CaPb3 (Pm-3m): theory against experiment

### Volume
| source | value | notes |
|---|---|---|
| r2SCAN meta-GGA | 29.66 Å³/atom | calculated |
| PET-OMAD-S (machine-learned potential) | 28.75 Å³/atom | calculated |
| SevenNet-0 (machine-learned potential) | 30.4 Å³/atom | calculated |
| vdW-DF-cx | 29.48 Å³/atom | calculated |
| RPBE | 31.81 Å³/atom | calculated |
| CHGNet 0.3.0 (machine-learned potential) | 30.89 Å³/atom | calculated |
| r2SCAN+D3(BJ) | 29.01 Å³/atom | calculated |
| SCAN | 29.08 Å³/atom | calculated |
| DFT-LDA | 27.52 Å³/atom | calculated |
| DFT (PBE) | 30.54 Å³/atom | calculated |
| HSE06 hybrid DFT | 29.7 Å³/atom | calculated |
| DFT (PBEsol) | 28.8 Å³/atom | calculated |
| MACE-MPA-0 (machine-learned potential) | 30.34 Å³/atom | calculated |
| AM05 | 29.57 Å³/atom | calculated |
| measured | 29.25 Å³/atom | diffraction |

### Lattice constant a
| source | value | notes |
|---|---|---|
| DFT (PBEsol) | 4.866 Å | calculated |
| DFT (PBE) | 4.966 Å | calculated |
| r2SCAN meta-GGA | 4.923 Å | calculated |
| measured | 4.89 Å | L1_2 |
| measured | 4.901 Å | X-ray diffraction |

### Superconducting temperature
| source | value | notes |
|---|---|---|
| anisotropic Eliashberg theory in PBEsol | 0.1 K | calculated |
| isotropic Eliashberg theory in PBEsol | 0.1 K | calculated |
| PBEsol with spin–orbit coupling, by Allen and Dynes formula | 0.2 K | calculated |
| PBEsol with spin–orbit coupling | 0.17 K | calculated |
| PBEsol with spin–orbit coupling, by McMillan's formula | 0.19 K | calculated |
| measured | 0.84 K | L1_2 |
| measured | 0.65 K | L1_2 |
| measured | 0.4 K | L1_2 |

### Band gap
| source | value | notes |
|---|---|---|
| vdW-DF-cx | 0.00 eV | calculated |
| r2SCAN+D3(BJ) | 0.00 eV | calculated |
| mBEEF | 0.00 eV | calculated |
| r2SCAN-L | 0.00 eV | calculated |
| GW (G₀W₀@PBE) | 0.00 eV | calculated |
| DFT (PBE) | 0.00 eV | calculated |
| DFT-LDA | 0.00 eV | calculated |
| r2SCAN meta-GGA | 0.00 eV | calculated |
| rSCAN | 0.00 eV | calculated |
| DFT (PBEsol) | 0.00 eV | calculated |
| MS2 | 0.00 eV | calculated |
| r2SCAN+rVV10 | 0.00 eV | calculated |
| AM05 | 0.00 eV | calculated |
| HSE06 hybrid DFT | 0.00 eV | calculated |
| measured | 0 eV | L1_2, a metal, no gap |